Within HSE06, BaGaO(BO3) (P3) is found to have a calculated band gap of 5.00 eV.
cubic CsNaSiF6 (F-43m) was studied in HSE06, where its calculated band gap equals 9.06 eV.
cubic CaHf7As8 (calcium hafnium arsenide) (Fm-3m) was studied in r²SCAN, where its ρ equals 9.71 g cm⁻³, its E_compound − E_competing phases equals 70 meV per atom, its atomisation energy per atom equals 5.48 eV/atom and its N(EF) equals 0.40 per eV per atom.
tetragonal SrMg7P (strontium magnesium phosphide) (I4mm) was studied in r²SCAN, where its V/N equals 23.5 Å³ per atom.
Within r2SCAN+rVV10, trigonal KYbPo2 (P-3m1) is found to have a formation energy per atom of -1.21 eV/atom.
Within HSE06, cubic BaMg2F6 (barium magnesium fluoride) (Fm-3m) is found to have a calculated band gap of 9.72 eV.
cubic silicon dicarbodiimide (Si(CN2)2) (Pn-3m) was studied in r2SCAN+D4, where its total magnetic moment per atom equals 0.00 Bohr magnetons per atom.
trigonal CaMgNH (P3m1) was studied in r²SCAN, where its ρ equals 2.37 g cm⁻³, its E_compound − E_competing phases equals 25 meV per atom and its atomisation energy per atom equals 3.57 eV/atom.
Within r2SCAN+rVV10, double perovskite Ba2CaTeO6 is found to have a total magnetic moment per atom of 0.00 Bohr magnetons per atom.
Within r2SCAN+rVV10, NaBa2BiO (P4/mmm) is found to have a total magnetic moment per atom of 0.00 Bohr magnetons per atom.
hexagonal barium oxychloride (Ba4OCl6) (P63mc) was studied in r2SCAN, of the electrons alone, at long wavelengths, where its double refraction equals 0.005 and its index of refraction equals 1.732.
monoclinic Nb2Mo2O11 (niobium molybdenum oxide) (C2/m) was studied in r2SCAN+D4, where its calculated smallest direct band-gap energy Eg,dir equals 2.95 eV.
tetragonal Ca3HgGe (calcium mercury germanide) (P4/nmm) was studied in r²SCAN, where its spin polarization of the current (negative for minority spin) equals -4 %, its smallest principal plasma frequency equals 2.27 eV, its largest principal value of the plasma frequency tensor equals 3.90 eV, its ρλ figure of merit equals 22.9 10⁻¹⁶ Ω m², its best-axis resistivity scaling figure of merit ρ0 × λ equals 18.8 10⁻¹⁶ Ω m² and its resistivity scaling figure of merit ρ0 × λ (worst axis) equals 39.9 10⁻¹⁶ Ω m².
Within HSE06, orthorhombic GaAlBr2Cl2 (Fmm2) is found to have a calculated band gap of 4.59 eV.
Within r2SCAN+D4, AlOCl (Pmmn) is found to have a formation energy per atom of -2.68 eV/atom. In experiments on it, the formation enthalpy is -794.8 kJ/mol (powder, 298 K, solution calorimetry).
Within PBEsol, cubic Y2RuH6 (yttrium ruthenium hydride) (Fm-3m) is found to have a ρ of 5.45 g cm⁻³ and a N(EF) of 0.34 per eV per atom.
monoclinic LaBi2S4Br (C2/m) was studied in r2SCAN+rVV10, where its ρ equals 6.04 g cm⁻³, its E_compound − E_competing phases equals 80 meV per atom and its atomisation energy per atom equals 4.01 eV/atom.
Within HSE06, orthorhombic Os2SnGe2 (osmium tin germanide) (Pbcn) is found to have a calculated smallest direct band-gap energy Eg,dir of 0.60 eV and a calculated band-gap energy (incl. SOC) of 0.55 eV.
Within r²SCAN, orthorhombic CsBaF3 (cesium barium fluoride) (Cmcm) is found to have an ε_inf of 2.20, a lowest optical phonon frequency of 21 cm^-1 and a highest phonon frequency of 345 cm^-1.
Hf2ON2 (Immm) was studied in r²SCAN, where its ρ equals 9.82 g cm⁻³, its E_compound − E_competing phases equals 127 meV per atom and its atomisation energy per atom equals 7.37 eV/atom.
Within HSE06, PbCl2-type ThS2 (Pnma) is found to have a calculated band gap of 1.77 eV.
CsScTe3 (Cmcm) was studied in HSE06, where its calculated band gap equals 0.41 eV.
Within PBEsol, Sr2MgCd2 (Immm) is found to have a formation energy per atom of -0.26 eV/atom.
Within PBEsol, LiIr3 (Imm2) is found to have a ξ0 (clean limit) of 802 nm, a λ × mean-squared phonon energy of 141 meV², a defect-free London length λL of 39 nm, an ω_log of 16.0 meV and a clean-limit depairing current density of 8 MA/cm².